{"compound": "Pd5Sn", "space_group": "C2/m", "method": "r²SCAN", "lattice constant a [Å]": 8.688, "lattice constant b [Å]": 4.041, "lattice constant c [Å]": 5.573, "density [g/cm³]": 11.54, "mean distance to the nearest neighbour [Å]": 2.773, "β of the conventional cell [°]": 106.7}
{"compound": "ordered Zr1.5Ti1.5Te2", "space_group": "Amm2", "system": "-1% uniaxial strain along [100]", "method": "r²SCAN+D3(BJ)", "lattice constant a [Å]": 5.055, "lattice constant b [Å]": 5.113, "lattice constant c [Å]": 18.16, "density [g/cm³]": 6.564, "mean distance to the nearest neighbour [Å]": 2.850, "shortest distance from Ti to its first shell of neighbours [Å]": 2.813}
{"compound": "In5N4P", "space_group": "R3m", "system": "-1.5% uniaxial strain along [0001]", "method": "r²SCAN", "lattice constant a [Å]": 3.650, "lattice constant c [Å]": 44.79, "density [g/cm³]": 6.375, "mean distance to the nearest neighbour [Å]": 2.187, "shortest distance from N to its first shell of neighbours [Å]": 2.136, "longest distance from N to its first shell of neighbours [Å]": 2.206}
{"compound": "Mg2GeSe4", "space_group": "Fd-3m", "system": "at 4.5 GPa", "method": "r²SCAN", "lattice constant a [Å]": 10.66, "density [g/cm³]": 4.794, "mean distance to the nearest neighbour [Å]": 2.441, "shortest distance from Ge to its first shell of neighbours [Å]": 2.364, "longest distance from Ge to its first shell of neighbours [Å]": 2.364, "change in volume [%]": -6.176}
{"compound": "LuO3", "space_group": "Cmcm", "system": "+1% biaxial strain in the (001) plane", "method": "r²SCAN", "lattice constant a [Å]": 3.896, "lattice constant b [Å]": 13.11, "lattice constant c [Å]": 3.565, "density [g/cm³]": 8.134, "mean distance to the nearest neighbour [Å]": 1.756, "shortest distance from Lu to its first shell of neighbours [Å]": 2.185}
{"compound": "ordered MgS0.2Te0.8", "space_group": "I-4m2", "method": "r²SCAN", "lattice constant a [Å]": 4.483, "lattice constant c [Å]": 31.05, "density [g/cm³]": 3.534, "mean distance to the nearest neighbour [Å]": 2.705}
{"compound": "NiCuZnAl", "space_group": "Cmm2", "method": "r²SCAN", "lattice constant a [Å]": 4.060, "lattice constant b [Å]": 4.069, "lattice constant c [Å]": 5.886, "density [g/cm³]": 7.330, "mean distance to the nearest neighbour [Å]": 2.479, "mean distance from Ni to its 8 nearest neighbours [Å]": 2.474}
{"compound": "FrYO2", "space_group": "P63/mmc", "method": "r²SCAN", "lattice constant a [Å]": 3.576, "lattice constant c [Å]": 13.90, "density [g/cm³]": 7.418, "mean distance to the nearest neighbour [Å]": 2.543}
{"compound": "WCoPt", "space_group": "Imm2", "system": "-1% uniaxial strain along [010]", "method": "r²SCAN", "lattice constant a [Å]": 2.711, "lattice constant b [Å]": 3.666, "lattice constant c [Å]": 8.220, "density [g/cm³]": 17.80, "mean distance to the nearest neighbour [Å]": 2.602, "shortest distance from Pt to its first shell of neighbours [Å]": 2.639}
{"compound": "Mg3BeN2O", "space_group": "P4/mmm", "method": "HSE", "lattice constant a [Å]": 3.073, "lattice constant c [Å]": 7.554, "density [g/cm³]": 2.933, "mean distance to the nearest neighbour [Å]": 1.825}
{"compound": "CsKBr2", "space_group": "R-3m", "system": "at 3 GPa", "method": "r²SCAN", "lattice constant a [Å]": 4.586, "lattice constant c [Å]": 23.81, "density [g/cm³]": 3.812, "mean distance to the nearest neighbour [Å]": 3.242}
{"compound": "antimonselite (antimony triselenide)", "system": "-3% biaxial strain in the (100) plane", "method": "HSE06+D3", "lattice constant a [Å]": 12.57, "lattice constant b [Å]": 3.844, "lattice constant c [Å]": 11.20, "density [g/cm³]": 5.896, "mean distance to the nearest neighbour [Å]": 2.628, "shortest distance from Se to its first shell of neighbours [Å]": 2.588, "experimental value": "Sb2Se3 (orthorhombic, Pnma): a = 11.741, b = 3.962, c = 11.585 Å (40 K, Pnma setting, powder XRD, on the paper's own axes); unstrained Sb2Se3 (Pnma): density = 5.81 g/cm³ (300 K)"}
{"compound": "Ba2ZrS2Te2", "space_group": "I4/mmm", "method": "r²SCAN", "lattice constant a [Å]": 5.047, "lattice constant c [Å]": 17.54, "density [g/cm³]": 5.092, "mean distance to the nearest neighbour [Å]": 2.896}
{"compound": "ordered HfS1.5Se0.5", "space_group": "Pm", "method": "r²SCAN+rVV10", "lattice constant a [Å]": 5.987, "lattice constant b [Å]": 3.660, "lattice constant c [Å]": 6.337, "density [g/cm³]": 6.363, "mean distance to the nearest neighbour [Å]": 2.560, "β of the conventional cell [°]": 90.13}
{"compound": "SnGeSe3", "space_group": "P21/c", "method": "r²SCAN+rVV10", "lattice constant a [Å]": 7.491, "lattice constant b [Å]": 10.44, "lattice constant c [Å]": 7.273, "density [g/cm³]": 5.178, "mean distance to the nearest neighbour [Å]": 2.442, "β of the conventional cell [°]": 105.0}
{"compound": "Ti2GaB6", "space_group": "R-3m", "method": "r²SCAN", "lattice constant a [Å]": 5.205, "lattice constant c [Å]": 10.04, "density [g/cm³]": 4.872, "mean distance to the nearest neighbour [Å]": 1.953}
{"compound": "Sc4SnN2S", "space_group": "P-6m2", "method": "r²SCAN", "lattice constant a [Å]": 3.329, "lattice constant c [Å]": 13.06, "density [g/cm³]": 4.753, "mean distance to the nearest neighbour [Å]": 2.402}
{"compound": "NbNi2", "space_group": "Cmcm", "method": "r²SCAN", "lattice constant a [Å]": 7.802, "lattice constant b [Å]": 4.489, "lattice constant c [Å]": 4.445, "density [g/cm³]": 8.972, "mean distance to the nearest neighbour [Å]": 2.532}
{"compound": "GeSi5", "space_group": "I-4m2", "system": "-1.6% uniaxial strain along [001]", "method": "r²SCAN", "lattice constant a [Å]": 3.888, "lattice constant c [Å]": 16.15, "density [g/cm³]": 2.898, "mean distance to the nearest neighbour [Å]": 2.358, "shortest distance from Ge to its first shell of neighbours [Å]": 2.384, "longest distance from Ge to its first shell of neighbours [Å]": 2.384}
{"compound": "TaVCu6Zn4", "space_group": "I4/mmm", "system": "at 20 GPa", "method": "r²SCAN", "lattice constant a [Å]": 3.623, "lattice constant c [Å]": 21.12, "density [g/cm³]": 10.48, "mean distance to the nearest neighbour [Å]": 2.490, "shortest distance from Cu to its first shell of neighbours [Å]": 2.474, "longest distance from Cu to its first shell of neighbours [Å]": 2.626}
{"compound": "VFeCoGa", "space_group": "F-43m", "method": "GGA-PBEsol", "lattice constant a [Å]": 5.664, "density [g/cm³]": 8.606, "mean distance to the nearest neighbour [Å]": 2.453, "experimental value": "a = 5.806 Å (polycrystal, 295 K, powder XRD)"}
{"compound": "CsAlSeS", "space_group": "Ama2", "system": "-0.5% uniaxial strain along [001]", "method": "r²SCAN", "lattice constant a [Å]": 5.953, "lattice constant b [Å]": 12.82, "lattice constant c [Å]": 7.635, "density [g/cm³]": 3.088, "mean distance to the nearest neighbour [Å]": 2.629, "shortest distance from Cs to its first shell of neighbours [Å]": 3.612}
{"compound": "Hf2TiSe3Te3", "space_group": "P3m1", "system": "at 1.5 GPa", "method": "r²SCAN+D3(BJ)", "lattice constant a [Å]": 3.752, "lattice constant c [Å]": 18.96, "density [g/cm³]": 7.360, "mean distance to the nearest neighbour [Å]": 2.710, "shortest distance from Hf to its first shell of neighbours [Å]": 2.640, "longest distance from Hf to its first shell of neighbours [Å]": 2.858}
{"compound": "scandium digermanide (ScGe2)", "space_group": "Cmcm", "system": "+1% biaxial strain in the (001) plane", "method": "r²SCAN", "lattice constant a [Å]": 3.913, "lattice constant b [Å]": 15.18, "lattice constant c [Å]": 3.765, "density [g/cm³]": 5.651, "mean distance to the nearest neighbour [Å]": 2.684, "shortest distance from Sc to its first shell of neighbours [Å]": 2.809}
{"compound": "Pb4SnS3TeSe", "space_group": "Imm2", "method": "r²SCAN", "lattice constant a [Å]": 4.300, "lattice constant b [Å]": 6.134}
{"compound": "LaGeNO2", "space_group": "Imma", "method": "r²SCAN", "lattice constant a [Å]": 5.493, "lattice constant b [Å]": 7.552, "lattice constant c [Å]": 5.583, "density [g/cm³]": 7.386, "mean distance to the nearest neighbour [Å]": 2.043}
{"compound": "ScPtAg2", "space_group": "P4/mmm", "system": "at 10 GPa", "method": "r²SCAN", "lattice constant a [Å]": 3.853, "lattice constant c [Å]": 4.381, "density [g/cm³]": 11.63, "mean distance to the nearest neighbour [Å]": 2.725, "mean distance from the Ag site to its 12 nearest neighbours [Å]": 2.853}
{"compound": "Ru3PtAl4", "space_group": "Pmmm", "method": "r²SCAN", "lattice constant a [Å]": 3.038, "lattice constant b [Å]": 4.199, "lattice constant c [Å]": 8.421, "density [g/cm³]": 9.369, "mean distance to the nearest neighbour [Å]": 2.559}
{"compound": "rutile tin dioxide", "system": "at 15 GPa", "method": "GGA-PBEsol", "lattice constant a [Å]": 4.643, "lattice constant c [Å]": 3.178, "density [g/cm³]": 7.307, "mean distance to the nearest neighbour [Å]": 2.006, "shortest distance from Sn to its first shell of neighbours [Å]": 2.006, "longest distance from Sn to its first shell of neighbours [Å]": 2.039, "experimental value": "SnO2 (cassiterite, P42/mnm) at ambient pressure: a = 4.73, c = 3.18 Å, density = 6.993 g/cm³"}
{"compound": "Hf2GaBi3", "space_group": "P-4m2", "method": "r²SCAN", "lattice constant a [Å]": 4.047, "lattice constant c [Å]": 8.830, "density [g/cm³]": 12.10, "mean distance to the nearest neighbour [Å]": 2.988, "shortest distance from Ga to its first shell of neighbours [Å]": 2.862, "longest distance from Ga to its first shell of neighbours [Å]": 3.048}
{"compound": "Ag2HgGeS4", "space_group": "I-42m", "system": "-3% biaxial strain in the (001) plane", "method": "HSE", "lattice constant a [Å]": 5.456, "lattice constant c [Å]": 12.26, "density [g/cm³]": 5.616, "mean distance to the nearest neighbour [Å]": 2.348, "shortest distance from Ge to its first shell of neighbours [Å]": 2.225, "longest distance from Ge to its first shell of neighbours [Å]": 2.225, "experimental value": "unstrained Ag2HgGeS4 (orthorhombic): density = 5.629 g/cm³ (X-ray density)"}
{"compound": "Ta3VCo2", "space_group": "Fmm2", "method": "r²SCAN", "lattice constant a [Å]": 4.905, "lattice constant b [Å]": 8.465, "lattice constant c [Å]": 8.457, "density [g/cm³]": 13.46, "mean distance to the nearest neighbour [Å]": 2.520, "mean distance from V to its 15 nearest neighbours [Å]": 2.924}